{"formula": "rhombohedral SnSe2", "sg": "R-3m, #166", "observed": "SnSe2 (P-3m1): volume = 25.73 Å³/atom (diffraction)", "xc": "r2SCAN+D3(BJ)", "remark": "doubtful", "atomic volume [Å³ per atom]": 27}
{"formula": "triclinic C4Br4S3", "sg": "P-1, #2", "case": "pressurized to 2 GPa", "xc": "DD-r2SCANH", "calculated bandgap energy [eV]": 3.0}
{"formula": "tetragonal NbCrPt6", "sg": "P4/mmm, #123", "xc": "r2SCAN+SOC", "electronic density of states near the Fermi level (within about 0.2 eV) [states/eV per atom]": 0.679, "largest atomic spin magnetic moment [μB]": 3.509, "largest orbital moment magnitude on any atom [μB]": 0.065}
{"formula": "orthorhombic CH4N2O", "sg": "P21212, #18", "case": "pressurized to 2 GPa", "xc": "PBEsol+D3(BJ)", "lowest zone-center optical phonon frequency (negative if imaginary) [cm^-1]": 102.1}
{"formula": "rhombohedral NiO", "sg": "R-3m, #166", "case": "ε_[1-100] = -0.75%, uniaxial", "observed": "unstrained NiO (Fm-3m): volume = 9.12 Å³/atom (diffraction)", "xc": "r2SCAN", "atomic volume [Å³ per atom]": 9}
{"formula": "monoclinic Sn2Ge3STe4", "sg": "C2/m, #12", "xc": "SevenNet-l3i5 (machine-learned potential)", "remark": "without LO-TO splitting", "highest Γ-point phonon frequency [cm^-1]": 170}
{"formula": "tetragonal MnCo2Mg3", "sg": "P4/mmm, #123", "xc": "WC", "electronic density of states near the Fermi level (within about 0.2 eV) [states/eV per atom]": 1.173, "spin polarisation in the vicinity of the Fermi level [%]": -61.92, "largest atomic spin magnetic moment [μB]": 3.715}
{"formula": "MnFeCo2Ni4", "sg": "Pmm2", "case": "-4.5% biaxial strain in the (001) plane, other dimensions held", "xc": "LDA", "magnetic moment [μB/atom]": 1.2}